compound & space group & system & functional & remark & computed electronic band gap [eV] & observed \\
\hline
β-CuBr & P6_3mc, #186 & - & revPBE & - & 0.6 & CuBr (γ, cubic, F-43m): band gap = 3.08 eV (direct, at low temperature) \\
ordered Sn0.25Si0.75 & P3m1, #156 & +1.6% biaxial strain parallel to (0001) & HSE06 & - & 0.4 & - \\
Hg2PI & P3m1, #156 & - & r2SCAN & - & 0.0 & - \\
LiBr & P6_3/mmc, #194 & (10-10)-plane biaxial strain: -3%, cell clamped out of plane & GW (G0W0@PBE) & - & 7.2 & unstrained LiBr (NaCl structure, Fm-3m): band gap = 7.6 eV \\
SnSi2O6 & C2 & - & PBE & - & 3.4 & - \\
In3Al2As2Sb3 & R3m & +1% biaxial strain in the (0001) plane & LDA & - & 0.0 & - \\
Bi2Se & P-3m1 & +2% biaxial strain in the (10-10) plane & r2SCAN & - & 0.0 & - \\
WCo2Al & Fm-3m & spins alternating (110) planes & LDA & - & 0.0 & - \\
LuAgS2 & R-3m, #166 & at the lattice parameters of KLuS2 & vdW-DF & - & 1.4 & - \\
ordered MgS0.25Te0.75 & P-4m2, #115 & (001)-plane biaxial strain: +1.5%, cell clamped out of plane & HSE06@PBE & - & 2.8 & - \\
GaCaLi3Te4 & P-43m, #215 & - & HSE06 & - & 1.4 & - \\
Ru3LaSi2 & P6/mmm, #191 & +3% strain applied along the [0001] axis & PBE & - & 0.0 & unstrained Ru3LaSi2 (phase not stated): band gap = 0 eV (a metal, no gap) \\
BiLi3 & P6_3/mmc, #194 & -2.4% strain applied along the [0001] axis & PBE0 & - & 1.5 & unstrained BiLi3 (Fm-3m): band gap = 0.7 eV (thermal gap) \\
L12 Co3Ta & Pm-3m, #221 & - & rSCAN & - & 0.0 & - \\
ilmenite-type SnMnO3 & R-3, #148 & strained +2.25% in shear between [11-20] and [0001] & PBE+U & not the ground state & 0.8 & - \\
antifluorite Li2Te & Fm-3m, #225 & P = 0.5 GPa & RPBE & - & 2.6 & - \\
FeB-type TiSi & Pnma, #62 & +3% strain applied along the [010] axis & PBEsol & - & 0.0 & unstrained TiSi (Pnma): band gap = 0 eV (metallic, no gap) \\
ZrSi2O6 & C222, #21 & at the lattice parameters of GeSi2O6 & GLLB-SC & - & 8.2 & - \\
ordered WSe1.5Te0.5 & P3m1, #156 & -2% strain applied along the [11-20] axis & HSE06@PBE & - & 1.3 & - \\
ordered Sc0.75In0.25N & Cmmm, #65 & -2% strain applied along the [001] axis & HSEsol & - & 1.7 & - \\
TlI & - & 2D slab, +1.5% equibiaxial in-plane strain & PBE0@PBE & - & 4.3 & - \\
Hf2ZrSnO8 & Amm2 & - & HSE06@PBE & - & 4.5 & - \\
ordered W0.75Mo0.25Se2 & P-6m2, #187 & +2% strain applied along the [11-20] axis & LDA & - & 0.9 & - \\
ordered In0.75Sc0.25N & P3m1, #156 & at the lattice parameters of In3AlN4 & LDA & - & 0.7 & - \\
BiLiO3 & C2/c, #15 & - & PBE & - & 0.9 & BiLiO3 (Pccn): band gap = 1.63 eV \\
ordered W0.5Mo0.5S1.5Se0.5 & Cm, #8 & (100)-plane biaxial strain: +1.5%, cell clamped out of plane & PBE & - & 0.7 & - \\
MnS2 & R-3m, #166 & at the lattice parameters of TaS2 & LDA (VWN) & - & 0.0 & unstrained MnS2 (Pa-3): band gap = 2.0 eV (approximate value quoted from Zhou et al.) \\
ordered In0.6Al0.4As0.8Sb0.2 & Cm, #8 & - & HSE06 & - & 1.1 & - \\
ordered MnS0.5Se0.5 & C2/m, #12 & +1.6% strain along [001], no Poisson relaxation & HSE06 & - & 2.3 & - \\
ZrAlPbLaO6 & F-43m, #216 & at the lattice parameters of LaPbAlTiO6 & LDA & - & 3.0 & - \\
Al9Ta2Ti & Fmmm, #69 & +1.5% biaxial strain parallel to (001) & vdW-DF-C09 & - & 0.0 & - \\
Zr2PbBaO6 & Pmm2, #25 & - & PBE0@PBE & - & 5.6 & - \\